DFT results

Formula  Space group  Theory  Volume [Å³/atom]  lab value
HfTiN₂  R3̄m  r²SCAN  11  -
Ge  P4₃2₁2  GAM  23  volume = 20.45 Å³/atom (diffraction)
Rb₃TeF  Pm3̄m  r²SCAN  34  -
HfNi₄  I4/m  SevenNet-l3i5 (machine-learned potential)  13  -
BeZnCd₈S₄Te₆  Pm  r²SCAN  29  -
CdHg₃Se₄  I4̄2m  HSE06  29  -
Nb₅MoSi₂  P4̄m2  PBEsol  16  -
TiNbCu  P4/nmm  HSE06  16  -
BaTiO3  Amm2  r²SCAN  13  volume = 12.87 Å³/atom (diffraction)
HfTiO₄  I4₁md  SevenNet-0 (machine-learned potential)  12  -
BaPdTe  Fdd2  MACE-MPA-0 (machine-learned potential)  31  -
LaY3Sb3Bi  Immm  r²SCAN  32  -
Ta₃W₅  P4/mmm  PBEsol  16  -
GaSe  Cm  rVV10  26  GaSe (P63/mmc): volume = 24.13 Å³/atom (diffraction)
Cs₂CdTe₂  Ibam  r²SCAN  46  -
Ni₆TiGe₄  P6̄m2  MACE-MPA-0 (machine-learned potential)  13  -